formula & symmetry & case & method & remark & result & experiment \\
\hline
anatase hafnium(IV) oxide & I4$_1$/amd & +0.5% biaxial strain in the (001) plane & MACE-MPA-0+D3(BJ) (machine-learned potential) & - & lowest q = 0 optical phonon frequency ν$_{opt}$ (minus sign if imaginary) 98.99 1/cm & - \\
In3AlSb4 & P3m1 & - & PBEsol & - & average volume per atom 33.2 Å³/atom & - \\
VFe7B4 & Cmm2 & - & vdW-DF-cx & - & density of states N(E) averaged over approximately E$_F$ ± 0.4 eV 0.952 states/eV per atom; spin polarization near the Fermi level 1.95 %; largest local magnetic moment (spin contribution) 1.650 μ_B & - \\
NiCo$_2$Si$_6$ & Immm & - & SevenNet-l3i5 (machine-learned potential) & - & enthalpy of formation -0.47 eV/atom & - \\
Hg₃SSeTe & P3m1 & - & PET-OMat-S+D3(BJ) (machine-learned potential) & - & shear modulus (VRH average) 12.30 GPa; Hill-averaged Young's modulus 33.82 GPa; elastic tensor component C$_{11}$ 61.34 GPa; elastic tensor component C$_{12}$ 38.48 GPa; elastic tensor component C$_{13}$ 32.80 GPa; elastic tensor component C$_{33}$ 77.08 GPa & - \\
caesium silver bismuth chloride & P4/mmm & - & PBEsol & - & crystallographic density D$_x$ 4.204 g/cc; avg. NN distance r$_{NN}$ 2.830 Å; lattice constant a 5.350 Å; c-axis lattice parameter 10.97 Å; mean bond length between the Ag site and its 6 nearest neighbours 2.724 Å & - \\
RbLaF$_4$ & R-3m & +1.6% biaxial strain in the (0001) plane & optB88-vdW & doubtful & directionally averaged hole effective mass (harmonic mean) 5.601 m₀ & - \\
MgZnO$_2$ & R-3m & -1.6% biaxial strain in the (0001) plane & PBE & - & lowest q = 0 optical phonon frequency ν$_{opt}$ (minus sign if imaginary) 158.5 1/cm; mean clamped-ion dielectric constant 4.010; static refractive index n(0) averaged over directions 2.002; refractive index difference n$_e$ − n$_o$ 0.000 & - \\
Co$_2$Pt$_2$PdNi & C2/m & - & PBE & - & average volume per atom 13.4 Å³/atom & - \\
rock-salt scandium(III) nitride & - & - & PET-OMat-S+D3(BJ) (machine-learned potential) & - & average volume per atom 11.2 Å³/atom & volume = 10.94 Å³/atom (diffraction) \\
GaAlO3 & Pm-3m & - & LDA & - & enthalpy of formation -1.86 eV/atom & - \\
VNbO4 & Cmmm & +1.5% biaxial strain in the (001) plane & PBEsol & - & lattice constant a 6.667 Å; b lattice parameter 6.760 Å; c-axis lattice parameter 2.915 Å; crystallographic density D$_x$ 5.253 g/cc; avg. NN distance r$_{NN}$ 1.982 Å; shortest V–X distance (X in the first shell) 1.964 Å & - \\
YZrCo6 & R3m & - & PBE & - & lattice constant a 4.867 Å; c-axis lattice parameter 48.78 Å & - \\
ZrSi$_3$C$_2$Ge$_2$ & P3m1 & - & PBEsol & - & crystallographic density D$_x$ 4.851 g/cc; avg. NN distance r$_{NN}$ 2.132 Å; lattice constant a 3.117 Å; c-axis lattice parameter 14.03 Å; mean bond length between the Zr site and its 10 nearest neighbours 2.989 Å & - \\
TiSi$_4$C$_5$ & R3m & -1.2% biaxial strain in the (11-20) plane & PBE & - & average volume per atom 10.8 Å³/atom & - \\
SrCaCu2O4 & P4/mmm & - & MACE-MPA-0 (machine-learned potential) & - & shear modulus (VRH average) 63.49 GPa; Hill-averaged Young's modulus 160.4 GPa; elastic tensor component C$_{11}$ 250.2 GPa; elastic tensor component C$_{12}$ 122.2 GPa; elastic tensor component C$_{13}$ 36.42 GPa; elastic tensor component C$_{33}$ 172.4 GPa & - \\
InAl$_2$P$_2$As & Imm2 & on the lattice of GaAl2P2As & HSE06@PBE & - & calculated VBM–CBM gap 1.77 eV & - \\
dihafnium nitride & P4$_2$/mnm & - & AM05 & - & density of states N(E) averaged over approximately E$_F$ ± 0.2 eV 0.417 states/eV per atom & - \\
GaB$_2$Al$_3$P$_6$ & P31m & - & PBEsol+D3(BJ) & doubtful: it includes the strain energy of another functional's geometry & enthalpy of formation -0.29 eV/atom & - \\
Sc$_3$InN$_4$ & R-3m & at 10 GPa & PBEsol & - & volumetric change -4.334 % & - \\
WMo$_7$ & P2/m & - & EAM (force field) & without LO-TO splitting & highest optical phonon frequency at Γ 287 1/cm & - \\
NbMoN$_2$ & P3m1 & - & AM05 & - & density of states N(E) averaged over approximately E$_F$ ± 0.2 eV 0.332 states/eV per atom & - \\
Ag$_2$SnBr$_6$ & Fm-3m & - & LDA & - & lowest q = 0 optical phonon frequency ν$_{opt}$ (minus sign if imaginary) -109.2 1/cm & - \\
Re$_3$B & Cmcm & - & PBE & - & average volume per atom 12.5 Å³/atom & volume = 12.21 Å³/atom (diffraction) \\